Relaxed structures from a DFT study of Se on O's site in Dy2O3 (Ia-3)

They can include metastable forms and reference structures, such as a clean host or a free molecule. Learned potentials proposed many of the starting structures, and made any amorphous part.

A periodic cell (Dy64O95Se, charge -2), relaxed in r2SCAN with forces of up to 0.23 eV/Å left:
160
Lattice="-10.5989 -10.5989 0 -10.5989 0 -10.5989 0 -10.5989 -10.5989" pbc="T T T"
O -12.071 -11.947 -20.19
O -17.3 -16.846 -19.906
O -14.852 -14.369 -19.852
Dy -13.575 -15.882 -18.558
Dy -12.948 -10.602 -18.594
Dy -15.902 -13.215 -18.233
Dy -10.576 -7.977 -18.192
O -9.186 -9.621 -17.556
O -16.757 -19.899 -17.369
O -17.285 -14.701 -17.425
O -14.545 -11.619 -17.389
O -14.707 -17.406 -17.301
O -11.727 -12.183 -17.342
O -19.781 -17.251 -16.993
O -14.421 -14.524 -17.002
O -12.129 -9.297 -17.008
Dy -18.214 -18.677 -16.237
Dy -10.593 -10.773 -16.099
Dy -15.983 -15.985 -16.034
Dy -13.228 -18.209 -15.897
Dy -10.594 -15.878 -15.903
Dy -18.547 -13.579 -15.898
Dy -13.303 -12.945 -15.908
Dy -10.563 -5.375 -15.818
O -14.369 -19.847 -14.855
O -12.096 -14.525 -14.863
O -9.081 -11.961 -14.859
O -17.348 -17.276 -14.769
O -14.395 -9.233 -14.832
Se -9.736 -8.69 -14.737
O -11.61 -17.373 -14.535
O -16.971 -14.421 -14.532
O -14.861 -12.089 -14.529
O -11.967 -11.666 -14.463
O -14.508 -16.977 -14.42
O -19.818 -14.851 -14.367
O -9.224 -14.831 -14.405
O -6.614 -9.575 -14.436
O -11.775 -6.694 -14.353
Dy -15.883 -18.556 -13.588
Dy -10.6 -13.234 -13.593
Dy -12.917 -15.903 -13.269
Dy -13.556 -10.599 -13.254
Dy -8.265 -10.569 -13.251
Dy -2.969 -10.594 -13.25
Dy -18.204 -15.921 -13.243
Dy -12.948 -5.223 -13.229
Dy -10.591 -18.536 -12.917
Dy -15.892 -13.278 -12.933
Dy -5.314 -13.21 -12.916
Dy -10.756 -7.805 -12.556
O -11.954 -20.145 -12.104
O -9.223 -16.931 -12.118
O -14.519 -14.87 -12.087
O -17.255 -11.659 -12.119
O -6.684 -11.604 -12.098
O -11.641 -14.39 -11.976
O -20.133 -12.087 -11.978
O -9.556 -12.065 -11.978
O -12.041 -9.546 -11.981
O -14.869 -9.105 -11.972
O -4.232 -9.095 -11.968
O -9.238 -6.26 -11.981
O -11.643 -3.75 -11.951
O -6.335 -6.819 -11.935
O -12.094 -17.264 -11.659
O -6.812 -14.487 -11.683
O -14.375 -11.986 -11.665
O -17.37 -14.545 -11.638
O -3.819 -11.93 -11.633
O -9.136 -9.198 -11.584
O -12.215 -6.548 -11.483
Dy -7.943 -18.189 -10.624
Dy -15.879 -15.907 -10.591
Dy -10.567 -15.895 -10.584
Dy -13.236 -13.602 -10.592
Dy -18.521 -12.912 -10.625
Dy -7.966 -12.905 -10.592
Dy -21.167 -10.576 -10.599
Dy -15.875 -10.598 -10.599
Dy -10.613 -10.613 -10.566
Dy -5.314 -10.565 -10.611
Dy -2.632 -8.279 -10.609
Dy -7.946 -7.581 -10.568
Dy -13.263 -2.944 -10.601
Dy -13.346 -8.297 -10.508
Dy -10.604 -5.213 -10.541
O -9.103 -14.515 -9.573
O -17.385 -9.213 -9.604
O -12.091 -11.993 -9.53
O -6.794 -9.202 -9.538
O -3.786 -6.681 -9.533
O -14.456 -6.631 -9.545
O -9.075 -3.915 -9.538
O -16.904 -12.137 -9.258
O -9.568 -17.421 -9.25
O -14.825 -14.431 -9.217
O -6.354 -12.063 -9.245
O -11.648 -9.089 -9.204
O -1.057 -9.103 -9.249
O -9.562 -6.767 -9.201
O -11.957 -14.878 -9.088
O -9.228 -11.647 -9.08
O -14.524 -9.59 -9.098
O -3.944 -9.544 -9.115
O -6.657 -6.335 -9.075
O -11.971 -4.193 -9.089
O -9.197 -1.068 -9.145
Dy -10.565 -13.296 -8.259
Dy -5.284 -7.941 -8.271
Dy -10.579 -2.636 -8.323
Dy -16.012 -7.803 -8.25
Dy -18.138 -10.627 -7.993
Dy -8.185 -15.993 -7.882
Dy -12.91 -10.606 -7.938
Dy -7.608 -10.584 -7.946
Dy -8.278 -5.291 -7.932
Dy -2.957 -5.332 -7.918
Dy -10.596 -7.937 -7.601
Dy -5.269 -2.677 -7.609
O -14.489 -11.704 -6.796
O -9.216 -9.535 -6.798
O -11.925 -6.312 -6.811
O -6.653 -4.276 -6.791
O -11.614 -12.094 -6.662
O -6.338 -9.084 -6.666
O -1.379 -6.379 -6.72
O -9.538 -3.768 -6.675
O -9.569 -14.428 -6.618
O -4.223 -6.829 -6.638
O -6.768 -1.429 -6.357
O -6.808 -11.918 -6.333
O -12.074 -9.23 -6.343
O -9.087 -6.653 -6.333
O -3.778 -3.953 -6.338
Dy -13.21 -12.923 -5.299
Dy -10.587 -10.595 -5.305
Dy -5.299 -10.587 -5.295
Dy -7.945 -8.282 -5.299
Dy -5.277 -5.317 -5.295
Dy -7.921 -2.995 -5.301
Dy -5.274 -0.051 -5.29
Dy -2.592 -7.637 -5.234
O -9.096 -11.956 -4.252
O -6.799 -6.663 -4.274
O -1.478 -3.905 -4.235
O -9.548 -9.092 -3.936
O -6.326 -3.798 -3.936
O -4.199 -1.53 -3.914
O -11.948 -11.628 -3.804
O -6.673 -9.541 -3.807
O -3.953 -6.332 -3.782
Dy -10.584 -13.241 -2.993
Dy -5.299 -7.946 -2.994
Dy -8.28 -10.595 -2.655
Dy -7.602 -5.287 -2.663
O -3.951 -4.159 -1.514
O -6.335 -6.769 -1.43
O -9.098 -9.22 -1.077
Dy -5.295 -5.264 -0.047

A periodic cell (Dy64O95Se, charge -1, atomic moments summing to 0.6 μB), relaxed in r2SCAN with forces of up to 0.24 eV/Å left:
160
Lattice="-10.5989 -10.5989 0 -10.5989 0 -10.5989 0 -10.5989 -10.5989" pbc="T T T"
O -12.073 -11.958 -20.183
O -17.286 -16.896 -19.828
O -14.854 -14.386 -19.829
Dy -12.946 -10.608 -18.588
Dy -13.585 -15.891 -18.544
Dy -15.905 -13.231 -18.217
Dy -10.571 -7.985 -18.189
O -9.167 -9.611 -17.54
O -16.767 -19.883 -17.364
O -17.278 -14.764 -17.411
O -14.546 -11.636 -17.387
O -14.763 -17.409 -17.285
O -11.726 -12.192 -17.342
O -19.716 -17.251 -17.014
O -14.419 -14.534 -16.966
O -12.118 -9.305 -17.003
Dy -18.226 -18.716 -16.203
Dy -10.587 -10.793 -16.107
Dy -15.944 -15.951 -15.976
Dy -13.236 -18.213 -15.894
Dy -10.596 -15.886 -15.896
Dy -18.545 -13.596 -15.889
Dy -13.291 -12.941 -15.9
Dy -15.896 -10.597 -15.886
Dy -10.551 -5.392 -15.813
O -12.096 -14.529 -14.851
O -9.077 -11.964 -14.853
O -14.374 -19.85 -14.846
O -17.339 -17.275 -14.797
O -14.395 -9.24 -14.826
Se -9.75 -8.68 -14.727
O -11.62 -17.387 -14.529
O -16.946 -14.426 -14.524
O -14.852 -12.098 -14.518
O -11.958 -11.665 -14.462
O -14.512 -16.96 -14.412
O -19.807 -14.862 -14.367
O -9.223 -14.843 -14.396
O -6.63 -9.562 -14.45
O -11.77 -6.7 -14.348
Dy -15.878 -18.564 -13.586
Dy -10.595 -13.24 -13.59
Dy -12.906 -15.908 -13.255
Dy -13.552 -10.602 -13.251
Dy -18.2 -15.931 -13.235
Dy -8.264 -10.579 -13.241
Dy -2.969 -10.605 -13.242
Dy -12.95 -5.231 -13.225
Dy -10.592 -18.549 -12.912
Dy -15.885 -13.277 -12.916
Dy -5.313 -13.227 -12.905
Dy -10.746 -7.805 -12.556
O -11.954 -20.156 -12.097
O -9.222 -16.944 -12.107
O -14.513 -14.872 -12.081
O -17.252 -11.665 -12.109
O -6.681 -11.613 -12.094
O -11.634 -14.396 -11.968
O -20.13 -12.098 -11.971
O -9.555 -12.07 -11.973
O -12.032 -9.548 -11.985
O -14.865 -9.116 -11.964
O -4.237 -9.105 -11.965
O -9.233 -6.264 -11.975
O -6.338 -6.826 -11.941
O -11.648 -3.758 -11.944
O -6.816 -14.503 -11.659
O -14.371 -11.99 -11.655
O -12.091 -17.272 -11.648
O -17.369 -14.554 -11.638
O -3.819 -11.946 -11.627
O -9.134 -9.203 -11.584
O -12.209 -6.557 -11.481
Dy -7.943 -18.205 -10.614
Dy -10.578 -15.906 -10.588
Dy -5.304 -15.874 -10.618
Dy -13.235 -13.61 -10.582
Dy -18.522 -12.926 -10.618
Dy -7.965 -12.905 -10.59
Dy -21.17 -10.59 -10.594
Dy -15.877 -10.614 -10.605
Dy -10.612 -10.617 -10.563
Dy -5.31 -10.575 -10.599
Dy -2.634 -8.292 -10.603
Dy -7.942 -7.591 -10.559
Dy -5.275 -5.319 -10.585
Dy -13.265 -2.957 -10.589
Dy -13.328 -8.304 -10.52
Dy -10.602 -5.219 -10.532
O -9.101 -14.522 -9.556
O -17.383 -9.233 -9.592
O -12.096 -11.994 -9.523
O -6.794 -9.216 -9.531
O -3.782 -6.688 -9.527
O -14.445 -6.649 -9.535
O -9.075 -3.924 -9.53
O -16.9 -12.147 -9.254
O -9.562 -17.419 -9.247
O -14.823 -14.442 -9.211
O -6.353 -12.081 -9.236
O -11.65 -9.097 -9.199
O -1.049 -9.107 -9.241
O -9.563 -6.779 -9.196
O -11.955 -14.883 -9.083
O -9.229 -11.655 -9.078
O -14.53 -9.572 -9.088
O -3.942 -9.552 -9.111
O -6.657 -6.343 -9.073
O -11.978 -4.212 -9.077
O -9.196 -1.078 -9.132
Dy -10.581 -13.288 -8.256
Dy -5.283 -7.95 -8.265
Dy -15.952 -7.875 -8.28
Dy -10.582 -2.651 -8.318
Dy -18.138 -10.649 -7.988
Dy -8.235 -15.938 -7.928
Dy -12.908 -10.612 -7.926
Dy -7.607 -10.594 -7.938
Dy -8.277 -5.301 -7.925
Dy -2.953 -5.34 -7.91
Dy -10.595 -7.946 -7.59
Dy -5.269 -2.692 -7.601
O -14.492 -11.706 -6.793
O -9.218 -9.548 -6.792
O -11.944 -6.328 -6.799
O -6.653 -4.285 -6.78
O -11.619 -12.098 -6.657
O -6.338 -9.099 -6.659
O -1.358 -6.388 -6.715
O -9.538 -3.778 -6.666
O -9.564 -14.43 -6.624
O -4.216 -6.839 -6.633
O -6.804 -11.948 -6.33
O -12.081 -9.235 -6.334
O -9.091 -6.662 -6.325
O -3.777 -3.961 -6.331
O -6.766 -1.433 -6.349
Dy -13.211 -12.934 -5.292
Dy -10.588 -10.602 -5.295
Dy -7.945 -8.292 -5.292
Dy -5.275 -5.328 -5.287
Dy -7.918 -3.006 -5.29
Dy -5.268 -0.062 -5.287
Dy -2.592 -7.647 -5.231
O -6.798 -6.676 -4.259
O -9.094 -11.971 -4.249
O -1.464 -3.92 -4.239
O -9.546 -9.105 -3.927
O -6.325 -3.813 -3.923
O -4.206 -1.537 -3.909
O -11.949 -11.643 -3.797
O -6.671 -9.553 -3.8
O -3.952 -6.344 -3.775
Dy -10.582 -13.252 -2.985
Dy -5.298 -7.955 -2.983
Dy -7.602 -5.299 -2.653
Dy -8.28 -10.607 -2.649
O -3.96 -4.185 -1.488
O -6.335 -6.781 -1.4
O -9.094 -9.229 -1.065

A periodic cell (Dy64O95Se, charge +1, atomic moments summing to 0.8 μB), relaxed in r2SCAN:
160
Lattice="-10.5989 -10.5989 0 -10.5989 0 -10.5989 0 -10.5989 -10.5989" pbc="T T T"
O -12.079 -11.968 -20.198
O -14.863 -14.398 -19.837
O -17.271 -16.947 -19.724
Dy -12.961 -10.618 -18.619
Dy -13.601 -15.892 -18.549
Dy -15.914 -13.239 -18.227
Dy -10.565 -7.985 -18.223
O -9.159 -9.592 -17.458
O -16.816 -19.775 -17.352
O -17.263 -14.844 -17.402
O -14.555 -11.644 -17.406
O -14.878 -17.392 -17.27
O -11.727 -12.184 -17.348
O -19.591 -17.239 -17.074
O -14.409 -14.521 -16.965
O -12.133 -9.312 -17.045
Dy -18.291 -18.764 -16.137
Dy -10.627 -10.804 -16.123
Dy -13.258 -18.208 -15.899
Dy -21.113 -15.943 -15.883
Dy -15.87 -15.86 -15.892
Dy -10.61 -15.881 -15.899
Dy -18.538 -13.594 -15.898
Dy -13.294 -12.924 -15.904
O -14.424 -19.839 -14.854
O -17.342 -17.243 -14.882
O -12.105 -14.517 -14.854
O -9.091 -11.901 -14.861
O -14.399 -9.246 -14.848
Se -10.026 -8.495 -14.82
O -11.641 -17.389 -14.539
O -16.938 -14.398 -14.518
O -14.853 -12.099 -14.522
O -11.958 -11.646 -14.474
O -6.754 -9.509 -14.481
O -14.518 -16.948 -14.397
O -19.801 -14.871 -14.394
O -9.227 -14.819 -14.399
O -11.657 -6.804 -14.359
Dy -15.896 -18.548 -13.6
Dy -10.608 -13.235 -13.593
Dy -12.901 -15.898 -13.251
Dy -13.56 -10.602 -13.257
Dy -2.986 -10.606 -13.251
Dy -18.196 -15.908 -13.236
Dy -8.274 -10.592 -13.212
Dy -12.936 -5.258 -13.21
Dy -10.596 -18.55 -12.924
Dy -15.884 -13.258 -12.903
Dy -5.309 -13.243 -12.91
Dy -10.7 -7.828 -12.429
O -11.969 -20.154 -12.115
O -9.223 -16.946 -12.118
O -14.516 -14.865 -12.085
O -17.259 -11.657 -12.104
O -6.698 -11.611 -12.131
O -11.639 -14.387 -11.976
O -20.136 -12.109 -11.978
O -9.557 -12.068 -11.977
O -12.02 -9.568 -11.983
O -14.861 -9.117 -11.971
O -4.259 -9.104 -11.988
O -6.341 -6.809 -11.968
O -9.212 -6.25 -11.969
O -11.654 -3.774 -11.957
O -12.093 -17.269 -11.658
O -14.375 -11.984 -11.654
O -17.377 -14.542 -11.639
O -6.804 -14.512 -11.648
O -3.829 -11.96 -11.642
O -9.115 -9.205 -11.612
O -12.196 -6.57 -11.484
Dy -7.95 -18.216 -10.62
Dy -15.872 -15.906 -10.59
Dy -10.595 -15.908 -10.615
Dy -5.311 -15.891 -10.607
Dy -13.243 -13.607 -10.588
Dy -18.528 -12.918 -10.615
Dy -7.963 -12.903 -10.6
Dy -15.888 -10.626 -10.621
Dy -5.313 -10.576 -10.608
Dy -2.642 -8.287 -10.619
Dy -13.266 -2.968 -10.597
Dy -10.618 -10.64 -10.546
Dy -13.319 -8.322 -10.534
Dy -7.915 -7.574 -10.547
Dy -10.594 -5.203 -10.52
O -9.119 -14.506 -9.582
O -17.378 -9.237 -9.589
O -12.099 -11.991 -9.523
O -6.796 -9.218 -9.54
O -14.429 -6.664 -9.542
O -3.786 -6.684 -9.536
O -9.077 -3.915 -9.521
O -9.558 -17.401 -9.26
O -1.043 -9.102 -9.256
O -14.827 -14.437 -9.21
O -16.911 -12.135 -9.245
O -6.356 -12.088 -9.25
O -11.645 -9.103 -9.205
O -9.566 -6.781 -9.204
O -11.956 -14.88 -9.093
O -9.231 -11.66 -9.083
O -14.524 -9.579 -9.096
O -3.946 -9.552 -9.135
O -6.656 -6.34 -9.076
O -11.987 -4.214 -9.075
O -9.21 -1.049 -9.121
Dy -10.603 -13.271 -8.27
Dy -5.283 -7.954 -8.273
Dy -15.88 -7.945 -8.337
Dy -10.585 -2.648 -8.32
Dy -8.266 -15.862 -8.009
Dy -18.157 -10.64 -7.995
Dy -12.907 -10.615 -7.917
Dy -7.613 -10.594 -7.941
Dy -8.277 -5.296 -7.914
Dy -2.95 -5.334 -7.927
Dy -10.605 -7.944 -7.59
Dy -5.276 -2.686 -7.605
O -14.513 -11.68 -6.779
O -9.229 -9.549 -6.792
O -11.986 -6.336 -6.793
O -6.657 -4.27 -6.769
O -9.559 -14.424 -6.653
O -11.639 -12.105 -6.657
O -6.344 -9.103 -6.666
O -1.322 -6.398 -6.73
O -9.544 -3.768 -6.662
O -4.208 -6.84 -6.644
O -6.806 -11.971 -6.351
O -6.778 -1.397 -6.356
O -12.101 -9.232 -6.327
O -9.108 -6.658 -6.325
O -3.78 -3.958 -6.341
Dy -13.224 -12.942 -5.29
Dy -10.593 -10.605 -5.292
Dy -5.308 -10.604 -5.296
Dy -7.949 -8.289 -5.294
Dy -2.621 -7.676 -5.291
Dy -5.271 -5.321 -5.287
Dy -7.925 -2.991 -5.292
Dy -5.284 -0.051 -5.299
O -9.099 -11.981 -4.258
O -6.782 -6.674 -4.255
O -1.461 -3.98 -4.258
O -9.55 -9.111 -3.932
O -6.327 -3.81 -3.926
O -4.242 -1.519 -3.924
O -11.966 -11.669 -3.797
O -6.671 -9.553 -3.803
O -3.89 -6.366 -3.798
Dy -10.583 -13.26 -2.993
Dy -5.294 -7.958 -2.99
Dy -8.284 -10.607 -2.657
Dy -7.606 -5.299 -2.658
O -3.942 -4.233 -1.506
O -6.337 -6.785 -1.383
O -9.097 -9.23 -1.066
Dy -10.586 -10.595 -0.02

A periodic cell (Dy64O95Se, charge +3, atomic moments summing to 0.8 μB), relaxed in r2SCAN:
160
Lattice="-10.5989 -10.5989 0 -10.5989 0 -10.5989 0 -10.5989 -10.5989" pbc="T T T"
O -12.124 -11.982 -20.165
O -14.874 -14.382 -19.811
O -17.277 -16.918 -19.682
Dy -12.932 -10.623 -18.565
Dy -13.618 -15.881 -18.532
Dy -15.92 -13.222 -18.193
Dy -10.58 -7.915 -18.191
O -17.273 -14.829 -17.37
O -14.534 -11.623 -17.37
O -9.1 -9.489 -17.382
O -16.859 -19.677 -17.314
O -14.875 -17.357 -17.257
O -11.686 -12.188 -17.339
O -19.704 -17.245 -16.925
O -14.394 -14.487 -16.917
O -12.073 -9.212 -16.934
Dy -9.735 -11.456 -16.756
Dy -18.359 -18.784 -16.069
Dy -13.283 -18.2 -15.883
Dy -10.638 -15.88 -15.892
Dy -15.89 -15.844 -15.868
Dy -18.567 -13.556 -15.877
Dy -13.277 -12.907 -15.902
Dy -5.338 -10.624 -15.875
Se -11.411 -10.011 -15.105
O -17.385 -17.227 -14.865
O -14.485 -9.192 -14.858
O -14.5 -19.827 -14.848
O -12.086 -14.47 -14.811
O -9.008 -12.065 -14.806
O -11.665 -17.361 -14.522
O -16.961 -14.374 -14.506
O -14.822 -12.067 -14.509
O -6.881 -9.49 -14.467
O -11.596 -6.79 -14.524
O -14.548 -16.945 -14.368
O -9.206 -14.903 -14.389
O -19.852 -14.825 -14.387
O -11.899 -11.634 -14.236
Dy -15.934 -18.524 -13.577
Dy -10.538 -13.341 -13.528
Dy -12.921 -5.266 -13.252
Dy -18.237 -15.87 -13.25
Dy -12.926 -15.892 -13.223
Dy -8.231 -10.73 -13.179
Dy -3.018 -10.583 -13.232
Dy -13.675 -10.531 -13.205
Dy -10.622 -18.532 -12.891
Dy -5.292 -13.265 -12.88
Dy -15.906 -13.236 -12.902
Dy -10.745 -7.901 -12.833
O -11.99 -20.151 -12.053
O -9.245 -16.935 -12.067
O -14.544 -14.838 -12.08
O -17.286 -11.641 -12.081
O -6.671 -11.648 -12.08
O -9.268 -6.364 -12.125
O -12.025 -9.556 -12.025
O -14.871 -9.085 -11.962
O -4.289 -9.087 -11.96
O -6.383 -6.773 -11.976
O -11.661 -3.808 -11.967
O -11.647 -14.41 -11.943
O -20.172 -12.089 -11.89
O -9.538 -12.125 -11.936
O -9.143 -9.226 -11.841
O -12.11 -6.689 -11.655
O -12.12 -17.265 -11.625
O -17.424 -14.506 -11.63
O -6.802 -14.518 -11.621
O -14.411 -11.955 -11.64
O -3.823 -11.965 -11.644
Dy -7.967 -18.177 -10.587
Dy -10.626 -15.903 -10.563
Dy -5.312 -15.883 -10.581
Dy -13.264 -13.581 -10.586
Dy -18.545 -12.912 -10.593
Dy -15.882 -10.593 -10.625
Dy -10.626 -10.612 -10.583
Dy -5.301 -10.592 -10.565
Dy -0.024 -10.566 -10.566
Dy -13.267 -8.299 -10.555
Dy -2.676 -8.279 -10.581
Dy -7.972 -7.621 -10.633
Dy -10.602 -5.319 -10.632
Dy -5.318 -5.297 -10.599
Dy -13.288 -2.998 -10.617
Dy -7.956 -12.93 -10.536
O -17.339 -9.173 -9.613
O -6.835 -9.226 -9.575
O -9.134 -3.934 -9.57
O -9.128 -14.52 -9.529
O -12.111 -11.956 -9.55
O -3.839 -6.665 -9.544
O -14.394 -6.648 -9.55
O -9.561 -17.385 -9.192
O -14.882 -14.393 -9.214
O -16.942 -12.075 -9.232
O -6.361 -12.078 -9.206
O -11.646 -9.107 -9.205
O -1.072 -9.097 -9.17
O -9.565 -6.803 -9.243
O -12.02 -4.329 -9.166
O -11.996 -14.84 -9.085
O -9.251 -11.632 -9.089
O -3.947 -9.556 -9.083
O -14.529 -9.547 -9.103
O -6.713 -6.345 -9.116
O -9.286 -1.006 -8.846
Dy -10.692 -2.771 -8.423
Dy -10.629 -13.233 -8.268
Dy -15.853 -7.892 -8.326
Dy -5.332 -7.944 -8.284
Dy -18.065 -10.526 -8.075
Dy -8.296 -5.303 -7.971
Dy -8.29 -15.856 -7.935
Dy -12.934 -10.593 -7.927
Dy -7.643 -10.576 -7.932
Dy -3 -5.305 -7.946
Dy -10.623 -7.933 -7.597
Dy -5.317 -2.677 -7.617
O -14.615 -11.638 -6.783
O -9.26 -9.525 -6.775
O -1.381 -6.36 -6.782
O -11.996 -6.316 -6.776
O -6.667 -4.286 -6.785
O -9.562 -14.374 -6.657
O -11.692 -12.082 -6.656
O -6.38 -9.083 -6.664
O -4.25 -6.815 -6.665
O -9.574 -3.598 -6.63
O -6.823 -11.95 -6.338
O -12.131 -9.21 -6.329
O -9.123 -6.605 -6.347
O -3.821 -3.926 -6.348
O -7.018 -1.336 -6.33
Dy -10.611 -15.852 -5.297
Dy -13.279 -12.899 -5.287
Dy -10.627 -10.58 -5.278
Dy -5.341 -10.578 -5.292
Dy -7.984 -8.269 -5.286
Dy -2.68 -7.584 -5.262
Dy -5.271 -5.343 -5.296
Dy -7.832 -3.156 -5.226
O -9.133 -11.949 -4.216
O -6.802 -6.668 -4.245
O -1.522 -3.91 -4.245
O -9.583 -9.085 -3.904
O -6.273 -3.871 -3.88
O -4.31 -1.483 -3.918
O -12.01 -11.631 -3.788
O -6.713 -9.541 -3.787
O -3.913 -6.348 -3.798
Dy -10.621 -13.22 -2.965
Dy -5.338 -7.938 -2.985
Dy -8.315 -10.579 -2.624
Dy -7.598 -5.332 -2.602
O -3.933 -4.259 -1.49
O -6.354 -6.787 -1.349
O -9.13 -9.213 -1.001

A periodic cell (Dy64O95Se, charge +6), relaxed in r2SCAN:
160
Lattice="-10.5989 -10.5989 0 -10.5989 0 -10.5989 0 -10.5989 -10.5989" pbc="T T T"
O -12.13 -11.967 -20.135
O -14.877 -14.416 -19.831
O -17.272 -16.937 -19.711
Dy -12.971 -10.601 -18.59
Dy -13.61 -15.896 -18.546
Dy -15.913 -13.277 -18.196
Dy -10.604 -7.924 -18.206
O -17.275 -14.858 -17.381
O -14.548 -11.666 -17.391
O -16.873 -19.687 -17.31
O -14.878 -17.375 -17.264
O -11.709 -12.188 -17.274
O -9.154 -9.502 -17.27
O -19.689 -17.258 -16.952
O -14.404 -14.526 -16.94
O -12.022 -9.326 -16.886
Dy -10.532 -10.782 -16.28
Dy -18.322 -18.742 -16.092
Dy -13.37 -12.965 -15.958
Dy -13.27 -18.21 -15.895
Dy -15.9 -15.872 -15.884
Dy -18.569 -13.575 -15.888
O -14.453 -9.233 -14.887
O -14.448 -19.815 -14.835
O -17.372 -17.227 -14.846
O -12.1 -14.466 -14.84
O -9.203 -11.826 -14.697
O -11.533 -6.877 -14.558
O -11.665 -17.363 -14.535
O -16.942 -14.372 -14.517
O -14.855 -12.108 -14.531
O -6.78 -9.448 -14.472
O -14.532 -16.928 -14.384
O -19.84 -14.866 -14.405
O -9.193 -14.9 -14.437
O -11.94 -11.49 -14.233
Dy -15.875 -18.491 -13.567
Dy -10.601 -13.548 -13.635
Se -10.814 -10.511 -13.338
Dy -12.94 -5.261 -13.267
Dy -12.937 -15.935 -13.22
Dy -18.183 -15.829 -13.248
Dy -13.923 -10.601 -13.244
Dy -7.974 -10.623 -13.233
Dy -2.997 -10.599 -13.246
Dy -10.61 -18.551 -12.917
Dy -15.933 -13.268 -12.866
Dy -5.265 -13.309 -12.925
Dy -10.578 -7.606 -12.809
O -11.934 -9.7 -12.284
O -10.228 -11.688 -12.233
O -11.997 -20.143 -12.082
O -9.242 -16.93 -12.092
O -14.5 -14.828 -12.066
O -17.278 -11.628 -12.076
O -11.582 -14.413 -11.956
O -6.741 -11.753 -12.027
O -14.853 -9.089 -11.964
O -4.301 -9.113 -11.96
O -6.348 -6.756 -11.97
O -9.2 -6.23 -12.042
O -11.669 -3.827 -11.958
O -20.171 -12.1 -11.942
O -9.174 -9.232 -11.946
O -3.843 -11.981 -11.655
O -12.119 -17.268 -11.638
O -6.78 -14.56 -11.646
O -17.392 -14.498 -11.618
O -14.449 -11.966 -11.604
O -12.083 -6.711 -11.647
Dy -7.968 -18.219 -10.609
Dy -10.61 -15.95 -10.566
Dy -15.877 -15.87 -10.582
Dy -13.24 -13.566 -10.584
Dy -18.568 -12.893 -10.592
Dy -5.254 -10.594 -10.565
Dy -0.021 -10.583 -10.602
Dy -2.659 -8.279 -10.598
Dy -7.895 -7.553 -10.579
Dy -13.271 -2.982 -10.596
Dy -15.953 -10.606 -10.548
Dy -13.36 -8.234 -10.534
Dy -10.608 -5.229 -10.528
Dy -7.772 -13.038 -10.429
Dy -10.533 -10.481 -10.263
O -12.032 -11.885 -9.568
O -6.858 -9.253 -9.621
O -14.395 -6.664 -9.562
O -9.102 -14.539 -9.549
O -17.41 -9.219 -9.535
O -3.819 -6.664 -9.544
O -9.118 -3.918 -9.532
O -11.699 -9.016 -9.252
O -9.553 -17.411 -9.209
O -14.838 -14.373 -9.219
O -16.969 -12.085 -9.194
O -6.307 -12.119 -9.198
O -9.165 -11.692 -9.188
O -1.083 -9.101 -9.188
O -9.562 -6.818 -9.245
O -11.974 -14.823 -9.094
O -3.966 -9.554 -9.092
O -14.539 -9.528 -9.107
O -6.692 -6.343 -9.116
O -11.999 -4.254 -9.094
O -9.263 -1.011 -9.025
Dy -10.613 -13.276 -8.275
Dy -15.899 -7.916 -8.31
Dy -5.308 -7.926 -8.29
Dy -10.614 -2.678 -8.322
Dy -8.278 -15.895 -7.952
Dy -18.184 -10.612 -7.966
Dy -12.959 -10.592 -7.908
Dy -7.597 -10.581 -7.927
Dy -8.292 -5.298 -7.945
Dy -2.986 -5.301 -7.947
Dy -10.617 -7.921 -7.585
Dy -5.298 -2.668 -7.606
O -9.261 -9.573 -6.855
O -14.552 -11.644 -6.797
O -1.375 -6.382 -6.798
O -11.995 -6.333 -6.797
O -6.691 -4.25 -6.778
O -9.556 -14.397 -6.682
O -11.676 -12.097 -6.689
O -6.375 -9.106 -6.7
O -4.247 -6.823 -6.677
O -9.562 -3.766 -6.654
O -6.817 -11.975 -6.362
O -12.126 -9.222 -6.36
O -9.126 -6.667 -6.358
O -3.815 -3.936 -6.35
O -6.837 -1.347 -6.291
Dy -10.612 -5.344 -5.352
Dy -10.597 -15.861 -5.329
Dy -13.252 -12.923 -5.295
Dy -15.85 -10.613 -5.326
Dy -10.619 -10.608 -5.291
Dy -5.362 -10.588 -5.347
Dy -7.977 -8.296 -5.301
Dy -2.65 -7.639 -5.315
Dy -5.28 -5.319 -5.311
Dy -7.896 -3.031 -5.329
O -6.793 -6.688 -4.274
O -1.517 -3.955 -4.255
O -9.128 -11.972 -4.245
O -9.572 -9.098 -3.946
O -6.346 -3.827 -3.928
O -4.294 -1.49 -3.931
O -11.995 -11.659 -3.807
O -6.683 -9.561 -3.818
O -3.889 -6.371 -3.831
Dy -10.608 -13.245 -2.976
Dy -5.337 -7.925 -3.026
Dy -8.31 -10.597 -2.648
Dy -7.592 -5.353 -2.649
O -3.927 -4.278 -1.513
O -6.344 -6.816 -1.379
O -9.129 -9.225 -1.047
Dy -5.31 -5.318 -0.007
